## monoclinic ScOI [C2/m]
HSE06 hybrid DFT results
calculated band gap: 3.09 eV

## hexagonal BeLiSb [P6₃mc]
r2SCAN meta-GGA results
volume: 16.9 Å³ per atom
lab value: volume = 16.78 Å³/atom (diffraction)

## tetragonal In₂Pd₃W₁₃Nb₂ [P4/mmm], no spin
r2SCAN meta-GGA results
density: 15.81 g/cm³
cohesive energy: 6.80 eV/atom
states at Fermi level: 0.465 per eV per atom

## orthorhombic IrNi₄CeAs₃ [Cmc2₁]
GGA-PBE results
formation energy: -0.51 eV per atom

## tetragonal ScGdGe [I4/mmm]
r2SCAN meta-GGA results
shear modulus: 51.4 GPa
Young's modulus: 125 GPa

## GdCo2B2 [I4/mmm]
r2SCAN meta-GGA results
largest atomic moment: 7.06 μB
magnetisation: 1.38 T
size of the spin polarisation at Fermi level: 6 %
lead of parallel spins over the best other order: 3 meV per magnetic atom
lab value: saturation moment per atom = 1.28 μB

## Li3Ni4FeO8 [P-1]
r²SCAN+U results
density: 5.19 g/cm³
energy above competing phases: 16 meV/atom

## monoclinic CsB₃S₅ [C2]
GGA-PBE results
net magnetic moment: 0.00 μB per atom